{"formula": "Li7Ge2", "sg": "Cmmm", "xc": "AM05", "density of states within about 0.4 eV of the Fermi energy [states/eV per atom]": 0.144}
{"formula": "WN", "sg": "No. 186", "xc": "LDA", "V/N [Å3/atom]": 11.3, "measured": "WN (P-6m2): volume = 10.23 Å³/atom (diffraction)"}
{"formula": "Rb₂CoSe₂", "sg": "No. 72", "case": "using the Cs₂CoSe₂ cell parameters", "xc": "PBE", "N(EF) [states/eV per atom]": 0.858, "spin polarization near the Fermi level [%]": -100, "largest on-site spin moment [Bohr magnetons]": 2.275}
{"formula": "Ti₂CN", "sg": "No. 166", "case": "uniaxially strained by -0.8% along [0001]", "xc": "PBEsol", "V/N [Å3/atom]": 9.6}
{"formula": "Pd4GeSi3", "sg": "Pm", "case": "on the lattice of Ni4GeSi3", "xc": "r2SCAN+rVV10", "theoretical electronic band gap [eV]": 0.00}
{"formula": "ordered HfBr₁.₅Cl₁.₅", "sg": "No. 8", "case": "+1% (001) biaxial strain", "xc": "PBE+D3(BJ)", "lattice parameter a [Å]": 6.097, "unit-cell parameter b [Å]": 11.03, "c-axis length [Å]": 6.335, "volumetric mass density [g/cm³]": 5.481, "average nearest-neighbor distance ⟨dNN⟩ [Å]": 2.541, "shortest Cl–X distance (X in the first shell) [Å]": 2.465}
{"formula": "ordered Al₀.₇₅In₀.₂₅N", "sg": "No. 139", "xc": "r2SCAN", "V/N [Å3/atom]": 9.5}
{"formula": "C14 NbFe₂", "case": "+2% (0001) biaxial strain", "xc": "WC", "theoretical electronic band gap [eV]": 0.00}
{"formula": "InGaO₃", "sg": "No. 161", "case": "uniaxially strained by +1.6% along [112̄0]", "xc": "PBEsol", "lowest zone-center optical phonon frequency (negative if imaginary) [cm^-1]": 131.6}
{"formula": "YScInN₃", "sg": "No. 63", "xc": "PET-OMat-S+D3(BJ) (machine-learned potential)", "E_form [eV per atom]": -1.27}
{"formula": "NaGe₂", "sg": "No. 164", "xc": "PBE", "V/N [Å3/atom]": 24.5}
{"formula": "ZrNb₂TaSi₈", "sg": "No. 21", "case": "+1.2% (001) biaxial strain", "xc": "PBE", "density of states within about 0.4 eV of the Fermi energy [states/eV per atom]": 0.317, "strain energy [meV/atom]": 5.564, "average of the two in-plane principal stresses (tension taken as positive) [GPa]": 4.959}